First-principles data

Crystal, Space group, System, measured, Method, Remark, Theoretical band-gap energy [eV]
rutile GeO2, P42/mnm, +1.5% biaxial strain in the (001) plane, "unstrained GeO2 (rutile, P42/mnm): band gap = 4.68 eV (10 K, optical absorption)", GW (G0W0@PBE), -, 2.63
hexagonal BiInCu₃Pd, #187, -, -, DFT (PBEsol), -, 0.00
cubic TiSrO₃, #221, at 20 GPa, "TiSrO3 (perovskite, Pm-3m) at ambient pressure: band gap = 3.25 eV (indirect)", hybrid DFT (HSE06), -, 3.41
rhombohedral BiCsF₆, #148, +3.6% shear strain between [1-100] and [0001], -, HSE06@PBE, -, 5.07
Ga2TeSe, -, "sheet, -0.5% biaxial strain in its plane", -, DFT (PBEsol), -, 1.21
orthorhombic GeSiO₄, #65, -1% uniaxial strain along [100], -, DFT (PBE), -, 2.74
monoclinic ZrHfO₄, #7, +2.25% biaxial strain in the (010) plane, -, HSE06@PBE, -, 5.70
hexagonal AgZr₅Sb₃, #193, -0.8% uniaxial strain along [11-20], -, DFT (PBE), -, 0.00
breithauptite (NiSb), #194, -, -, r2SCAN+rVV10, -, 0.00
cubic V₂CuSe₄, #227, -, -, WC, -, 0.00
rhombohedral ZnCdO₂, #160, -, -, DFT (r2SCAN), -, 0.32
rhombohedral InAlN₂, #160, -1% biaxial strain in the (0001) plane, "Al0.5In0.5N (alloy, wurtzite, P63mc): optical gap = 2.56 eV (film, sputtered on sapphire, degenerate n-type 10^20-10^21 cm-3, Burstein-Moss shifted)", DFT (PBEsol), -, 0.78
monoclinic GaIn₂ScN₄, #8, -, -, GW (G0W0@PBE), -, 1.68
tetragonal GaBAs₂, #115, -, -, DFT (r2SCAN), -, 0.75
thortveitite-type V₂Zn₂O₇, -, -2.4% uniaxial strain along [100], -, GW (G0W0@PBE), -, 3.58
Tl3NbSe4, I-43m, -, -, PW91, -, 2.09
orthorhombic Ta₂NbZrSi₂, #38, at 6 GPa, -, DFT (PBE), -, 0.00
monoclinic PdNiSi₂, #4, +1.5% biaxial strain in the (100) plane, -, DFT (PBEsol), -, 0.00
cubic perovskite SnPbO₃, -, -, "SnPbO3 (Fd-3m): band gap = 2.8 eV (powder, UV-vis diffuse reflectance)", hybrid DFT (HSE06), -, 3.09
tetragonal ZnPb₂N₂, #139, at 10 GPa, -, hybrid DFT (HSE06), -, 0.00
Al4P2AsSb, Cm, -, -, GW (G0W0@PBE), -, 1.46
HfGe2N4, R3m, -, -, DFT (PBEsol), -, 1.09
trigonal ZnMg₅O₆, #164, -, -, DFT (PBE), -, 3.79
orthorhombic Pb₄SSe₃, #25, -, -, GW (G0W0@PBEsol), "doubtful: the step to a band edge, which was taken from another method's bands, may not hold here", 0.48